Compound	Space group	Case	experiment	Functional	Remark	Result
YScGaN3	Cm	-	-	PBEsol	-	cell parameter a 14.32 angstrom; unit cell dimension b 3.209 angstrom; lattice parameter c 6.337 angstrom; density 5.741 g/cc; average nearest-neighbor distance 2.151 angstrom; β (conventional cell) 102.7 degrees
W3Re	Immm	-	-	r2SCAN	-	density of states within about 0.2 eV of the Fermi energy 0.586 states/eV per atom; average Fermi velocity 6.466 10⁵ m/s
pyrochlore yttrium zirconate	-	-1.6% biaxial strain in the (001) plane	-	r2SCAN	doubtful	mh* (harmonic average over directions) 0.850 m0
HfSn3Te8	R-3m	-	-	WC	-	ΔHf -0.26 eV atom⁻¹
HgMg2SeTe2	I-4m2	-	-	PET-OMat-S (machine-learned potential)	-	compression modulus 37 GPa
A15 Nb3Pt	Pm-3n	+3% biaxial strain in the (111) plane	unstrained Nb3Pt (Pm-3n): volume = 16.96 Å³/atom (diffraction)	PBEsol	-	atomic volume 17.3 Å3/atom
ordered Zr0.5Ti0.5Si2	F222	-	-	PBE	-	density of states within about 0.2 eV of the Fermi energy 0.364 states/eV per atom
ordered Ba0.5Ca0.5HgO2	P4/mmm	-	-	MACE-MPA-0 (machine-learned potential)	-	atomic volume 17.1 Å3/atom
Pt3CoGeSi3	Pm	-	-	WC	-	density of states within about 0.2 eV of the Fermi energy 0.290 states/eV per atom
Sc5In2N7	I4/mmm	-1% biaxial strain in the (110) plane	-	PBE	-	relative change in the (110) interplanar spacing 0.704 %
SnCdTeSe	Cm	-	-	PBE	-	mean bond length between the Cd site and its 3 nearest neighbours 2.845 angstrom
ZrGa3	I4/mmm	-	volume = 17.21 Å³/atom (diffraction)	r2SCAN	-	atomic volume 17.2 Å3/atom
ordered W0.25Mo0.75S2	Imm2	-1.5% uniaxial strain along [100]	-	PBE+D3(BJ)	-	mh* (harmonic average over directions) 0.712 m0; total energy per atom referenced to zero strain 2.987 meV per atom; uniaxial stress (tension positive) -3.572 GPa
Ni2In-type Mn2Sn	P6_3/mmc	-	-	revTPSS	-	ΔHf 0.04 eV atom⁻¹
elemental iron	Im-3m	+1.6% biaxial strain in the (001) plane	unstrained Fe (Im-3m): ordered moment = 2.2 μB (for Fe, neutron scattering)	r2SCAN	-	density of states within about 0.2 eV of the Fermi energy 0.769 states/eV per atom; average Fermi velocity 4.172 10⁵ m/s; spin polarization near the Fermi level -28.62 %; largest local magnetic moment (spin contribution) 2.518 μ_B
AuPd3Sn4	C2/m	-	-	PBE	-	ΔHf -0.36 eV atom⁻¹